| Formula | Space group | Case | Theory | Remark | Result | measured |
|---|---|---|---|---|---|---|
| AgCuTi$_2$ | P4mm, No. 99 | (001) in-plane biaxial strain of +0.75% | r2SCAN meta-GGA | - | density of states at the Fermi level 0.572 states/eV per atom; mean Fermi velocity 3.777 10⁵ m/s; energy relative to the unstrained cell 0.843 meV/atom; mean in-plane stress, positive in tension 1.108 GPa | - |
| Cu$_3$MgPdV$_3$ | P4mm, No. 99 | (001) in-plane biaxial strain of +1.2% | DFT (PBEsol) | - | lattice constant a 3.811 Å; lattice constant c 7.350 Å; density 7.376 g/cm³; mean distance to the nearest neighbour 2.567 Å; shortest distance from Mg to its first shell of neighbours 2.568 Å; longest distance from Mg to its first shell of neighbours 2.789 Å | - |
| Bi$_4$SSe$_2$Te$_3$ | Pm, No. 6 | -3% [001] uniaxial strain, lateral dimensions fixed | revPBE | - | calculated smallest direct gap 0.568 eV | - |
| IrLaSi$_3$ | I4mm, No. 107 | (110) in-plane biaxial strain of -2.25% | DFT (PBEsol) | - | lowest optical phonon at the zone centre (negative if imaginary) 112.6 cm⁻¹ | - |
| Ba$_3$Hf$_2$O$_9$Zr | Cmmm, No. 65 | - | LDA+U | - | mean electron effective mass 0.45 electron masses | - |
| In3AlN4 | Pm | - | r2SCAN meta-GGA | - | volume 14.2 Å³ per atom | - |
| BaO$_3$Ta | Pm-3m, No. 221 | - | BLYP | - | volume 14.6 Å³ per atom | - |
| Al$_5$As$_3$GaP$_3$ | P3m1, No. 156 | (0001) in-plane biaxial strain of -2% | PBE0@PBE | - | calculated band gap 2.47 eV | - |
| Mo$_2$W$_3$ | C2/m, No. 12 | - | DFT (PBEsol) | - | mean distance from the Mo site to its 14 nearest neighbours 2.904 Å | - |
| AlAs$_4$In$_3$ | P-43m, No. 215 | shear strain of +4.5% between the [110] and [001] directions | DFT (PBE) | - | energy relative to the unstrained cell 6.138 meV/atom; shear stress 1.605 GPa | - |
| zinc-blende GaAs | F-43m | +1% biaxial strain in the (110) plane | DFT (PBEsol) | doubtful: the gap is so narrow that the bands may be inverted | mean electron effective mass 0.02 electron masses | unstrained GaAs (zincblende, F-43m): electron mass = 0.068 m_e (300 K) |
| CoRu$_2$Sn | Fm-3m, No. 225 | - | DFT (PBE) | doubtful: the run may have ended in a false, metastable or unconverged electronic or spin state | density of states within about 0.2 eV of the Fermi level 1.413 states/eV per atom; mean Fermi velocity 1.894 10⁵ m/s; largest spin moment on one atom 0.001 μB | - |
| hcp Ti | - | (0001) in-plane biaxial strain of +2.4% | PW91 | without LO-TO splitting | highest zone-center phonon frequency 207 cm⁻¹ | - |
| GaNi$_2$ | P6$_3$/mmc, No. 194 | - | MACE-MPA-0 (machine-learned potential) | - | volume 11.9 Å³ per atom | - |
| Al$_3$GaIn$_2$N$_6$ | Cm, No. 8 | - | PET-MAD-S 1.6 (machine-learned potential) | - | volume 12.1 Å³ per atom | - |
| GeHfMg$_2$O$_6$ | R3, No. 146 | biaxially strained by +2.25% in the (0001) plane, cell otherwise fixed | DFT (PBE) | - | mean electron effective mass 0.42 electron masses | - |
| CdZnNBr | R3m | - | PET-OMat-S+D3(BJ) (machine-learned potential) | - | formation energy -0.14 eV per atom | - |
| cubic ZrO2 | Fm-3m | at 6 GPa | DFT-LDA | - | volume 10.5 Å³ per atom | ZrO2 (Fm-3m) at ambient pressure: volume = 10.99 Å³/atom (diffraction) |
| BaCu$_5$Ge$_4$Ni$_4$ | I4/mcm, No. 140 | - | DFT (PBE) | - | volume 14.6 Å³ per atom | - |
| S$_2$Se$_2$TeZn$_5$ | R3m, No. 160 | - | DFT (PBE) | doubtful: the gap is so narrow that the bands may be inverted | mean electron effective mass 0.10 electron masses | - |
| SrHfO3 | R3m | - | PET-MAD-S 1.6+D3(BJ) (machine-learned potential) | - | volume 13.8 Å³ per atom | - |
| cubic Br$_3$CdCs | - | - | HSE06@PBE | - | calculated smallest direct gap 2.205 eV | Br3CdCs (P63/mmc): optical gap = 4.1 eV (experimental value quoted from earlier work) |
| MnFeCo2 | I-4m2 | - | MEAM (force field) | not the ground state | bulk modulus 193 GPa | - |
| Se$_2$TaTe$_2$W | P3m1, No. 156 | (0001) in-plane biaxial strain of +1.5% | DFT-LDA | doubtful | density of states within about 0.4 eV of the Fermi level 0.448 states/eV per atom | - |